Calculated properties

Al1 N4 Sc3 (space group I4/mmm), (001)-plane biaxial strain: +1% by PBEsol -> strain energy 2.635 meV/atom, ⟨σ∥⟩ (tension positive) 4.174 GPa
CsNaCdO2 (space group C2/m) by N12 -> electron band mass 0.31 m0
Au2 Ca1 Sn2 Sr1 (space group P-3m1) by BEEF-vdW -> E_f -0.68 eV per atom
Cu2 Ge1 Mg1 Se3 Te1 (space group Cm) by HSE06 -> calculated lowest direct bandgap 1.123 eV, harmonic mean of the directional hole effective masses 0.320 m0
Hf2Nb2CN (space group Cmmm) by r2SCAN -> E_f -0.89 eV per atom
Cd3Zn4S6Se (space group R3m) by PBEsol -> B0 67 GPa
P1 Pt1 Ru1 (space group F-43m) by SOGGA -> average volume per atom 14.1 Å3/atom
Ni1 Ru5 (space group P-6m2), under 10 GPa by r2SCAN -> calculated bandgap 0.00 eV
Nb4ZnGaC2 (space group P-6m2) by SevenNet-0 (machine-learned potential) -> E_f -0.48 eV per atom
V4MoAl (space group P4/mmm) by r2SCAN -> E_f -0.14 eV per atom
Ge3 La1 Pt1 (space group I4mm), uniaxially strained by +1.5% along [001] by HSE06 (remark: without LO-TO splitting) -> highest optical phonon frequency at Γ 238 cm⁻¹
Pb2 Zr1 (space group P2_1/m) by vdW-DF-cx -> mean density of states in a window of roughly ±0.4 eV centred on EF 0.435 states/eV per atom
Ba2 Ge3 Si1 (space group P-6m2) by r2SCAN -> ρ × λ parallel to the c axis 35.07 10⁻¹⁶ Ω m²
S2 Se2 Sn1 Zn3 (space group Cmmm) by r2SCAN -> average volume per atom 19.5 Å3/atom
Al6 As4 In1 Sb3 (space group C2/m), under 8 GPa by OFR2 -> mean density of states in a window of roughly ±0.4 eV centred on EF 0.329 states/eV per atom
P1 Sc4 Te4 (space group C2/m) by LDA (remark: doubtful: it includes the strain energy of another functional's geometry) -> E_f -1.33 eV per atom
Sr2Sb2O7 weberite, (001)-plane biaxial strain: -0.8% by PBEsol (remark: without LO-TO splitting) -> highest optical phonon frequency at Γ 760 cm⁻¹
InScO3 (space group R3c) by DD-r2SCANH -> calculated bandgap 5.16 eV
TiRh3 (space group Pm-3m), -1.5% uniaxial strain along [111] by HSE03 -> average volume per atom 13.7 Å3/atom [experiment: unstrained TiRh3 (Pm-3m): volume 13.96 Å³/atom (diffraction)]
In4Sb3Se (space group Pmm2) by r2SCAN -> lowest q = 0 optical phonon frequency ν_opt (minus sign if imaginary) 19.14 cm⁻¹
Hf1 Mo4 Se9 Te1 (space group P3m1) by r2SCAN+rVV10 (remark: without LO-TO splitting) -> highest optical phonon frequency at Γ 298 cm⁻¹
Li2 Te4 Th1 Zn1 (space group P2/m) by PET-OMat-S (machine-learned potential) -> E_f -0.85 eV per atom
Ge1 Ir1 Zn2 (space group P6_3/mmc) by SevenNet-l3i5 (machine-learned potential) -> average volume per atom 15.7 Å3/atom
F1 Ir1 S1 (space group P3m1) by optPBE-vdW -> E_f -0.94 eV per atom
B5NAs4 (space group Imm2) by PBEsol (remark: doubtful: the gap is so narrow that the bands may be inverted) -> electron band mass 0.36 m0
Br5 Cu1 Li4 (space group R3m) by PET-OMat-S (machine-learned potential) -> elastic tensor component C44 6.49 GPa, Voigt-Reuss-Hill Poisson ratio ν_VRH 0.343, longitudinal sound velocity vl (polycrystalline) 3.201 km s⁻¹, transverse wave speed cT in a polycrystalline solid 1.564 km s⁻¹, elastic Debye temperature θD 179.2 K
ST12 Ge by PET-OMAD-S (machine-learned potential) (remark: without LO-TO splitting) -> highest optical phonon frequency at Γ 274 cm⁻¹ [experiment: Ge (Fd-3m): highest zone-centre phonon 301 cm⁻¹ (Raman spectroscopy)]
ZrNiCuAl (space group P63mc) by EAM (force field) -> lowest q = 0 optical phonon frequency ν_opt (minus sign if imaginary) 88.63 cm⁻¹
Fr1 H1 Ni1 (space group Cmcm) by LDA (remark: doubtful: it includes the strain energy of another functional's geometry) -> E_f 0.05 eV per atom
Al1 As4 B1 Ga1 In1 (space group Pm), under 6 GPa by r2SCAN+D3(BJ)-ATM -> average volume per atom 20.0 Å3/atom
Co1 Ga1 La2 (space group R3m) by AM05 (remark: doubtful: it includes the strain energy of another functional's geometry) -> E_f -0.29 eV per atom
Al1 Ga3 N6 Sc2 (space group Cmmm) by PBEsol -> calculated lowest direct bandgap 0.859 eV